Simulation summary

Task: estimate the DFT-LDA result for ScGaAlN3 (space group Imm2).
Answer: mean atomic volume 9.5 Å3/atom

Q: What does Tersoff (force field) give for SiGe (space group Pmna) (under biaxial strain of -3% in the (001) plane, other dimensions fixed)?
A: The lowest Γ-point phonon frequency excluding acoustic modes (imaginary reported as negative) is 119.3 cm⁻¹.

Q: What does DFT (r2SCAN) give for Pb4GeSn3 (space group P2)?
A: The mean density of states in a window of roughly ±0.2 eV centred on E$_F$ is 0.153 states/eV per atom.

Q: What does DFT (r2SCAN) give for RuNiCuAl$_3$ (space group Amm2)?
A: The calculated density is 6.659 g/cm3, the nearest-neighbor distance averaged over all atoms is 2.519 Å, the lattice parameter a is 3.003 Å, the lattice parameter b is 4.090 Å, the cell length c is 12.36 Å and the mean bond length between the Ru site and its 8 nearest neighbours is 2.546 Å.

Task: estimate the vdW-DF-cx result for a freestanding sheet of WMoS$_2$Te$_2$ (remark: doubtful).
Answer: orientationally averaged effective hole mass (harmonic average) 0.553 m_e

Experiment gives GaSb (P63mc) a band gap of 0.84 eV (nanostructure, monochromated valence EELS onset).
Task: estimate the DFT-LDA result for wurtzite GaSb (space group P63mc) (remark: doubtful: the gap is so narrow that the bands may be crossed or inverted).
Answer: calculated smallest direct gap 0.070 eV

Task: estimate the PBE+D3(BJ) result for Lu$_2$PCl$_2$Br (space group P2/m) (remark: doubtful).
Answer: formation energy from the elements -1.61 eV/atom

Task: estimate the WC result for CaCuSe$_2$ (space group P4/mmm).
Answer: formation energy from the elements -0.90 eV/atom

Task: estimate the DFT-LDA result for Sn2GeSeTe2 (space group P3m1) (+1% biaxial strain in the (0001) plane, other dimensions held).
Answer: E$_{strained}$ − E$_{unstrained}$ 1.977 meV atom⁻¹ and half-trace of the in-plane stress tensor (compression negative) 1.125 GPa

Task: estimate the DFT (PBEsol) result for Pt$_2$CuTi (space group P4/mmm) (at a pressure of 16 GPa).
Answer: mean density of states in a window of roughly ±0.2 eV centred on E$_F$ 0.946 states/eV per atom and avg. Fermi velocity v$_F$ 2.535 10⁵ m/s

Q: What does DFT (PBE) give for GeSiO$_4$ (space group P2$_1$/c) (+1% [100] uniaxial strain, lateral dimensions fixed)?
A: The E$_{strained}$ − E$_{unstrained}$ is 1.135 meV atom⁻¹ and the σ (uniaxial, tension positive) is 4.102 GPa.

Q: What does GFN1-xTB (tight binding) give for Cu$_2$ClI (space group P3m1)?
A: The B$_0$ is 53 GPa.

Task: estimate the DFT (PBE) result for Cs3IBr2 (space group P-6m2).
Answer: formation energy from the elements -1.79 eV/atom

Task: estimate the PBE+SOC result for a sheet of TiS2.
Answer: ionisation energy 5.78 eV

Task: estimate the DFT-LDA result for GaAlNP (space group P3m1).
Answer: lowest Γ-point phonon frequency excluding acoustic modes (imaginary reported as negative) 112.0 cm⁻¹

Q: What does DFT (PBE) give for Cu$_2$NiSn (space group Cmcm) ((001) plane strained biaxially by +1%)?
A: The distance from Ni to its farthest first-shell neighbor is 2.914 Å and the out-of-plane strain normal to (001) is -0.912 %.